DD-RSH-CAM with spin-orbit coupling predicts that α-GaGeTe has a computed band-gap energy of 0.91 eV.
DD-RSH-CAM with spin-orbit coupling gives Hg2GeSe4 (I-4) a computed band-gap energy of 1.31 eV. In experiments on it, the band gap is 1.17 eV (powder, UV-vis diffuse reflectance).
DD-r2SCANH with spin-orbit coupling predicts that BiVO4 (Pnna, orthorhombic) has a computed band-gap energy of 3.45 eV.
DD-r2SCANH with spin-orbit coupling predicts that Mg3ZnS4 (P-43m, cubic) has a computed band-gap energy of 5.10 eV.
DFT-HSE06 gives BaMg2Bi2 (P-3m1, trigonal) a computed band-gap energy of 1.12 eV.
B3LYP predicts that rock-salt ZnO (Fm-3m) has a computed band-gap energy of 2.89 eV. Experimentally, ZnO (hexagonal) has a band gap of 3.3 eV (4 K, direct).
DFT-r2SCAN predicts that Y3MgN (Pm-3m, cubic) has a computed band-gap energy of 0.00 eV.
HSE06 with spin-orbit coupling predicts that Th2TlH4 (I4/mcm, tetragonal) has a computed band-gap energy of 0.00 eV.
DD-RSH-CAM with spin-orbit coupling predicts that CuBe2GaS4 (I-42m, tetragonal) has a computed band-gap energy of 4.01 eV.
DFT-HSE06 gives GeSb4Se4 (P-3m1, trigonal) a computed band-gap energy of 0.42 eV.
DFT-HSE06 predicts that Ag2GaAlO4 (C2/m, monoclinic) has a computed band-gap energy of 2.44 eV.
r2SCAN+U+rVV10 gives MgMo2O4 (Fd-3m) a computed band-gap energy of 3.15 eV.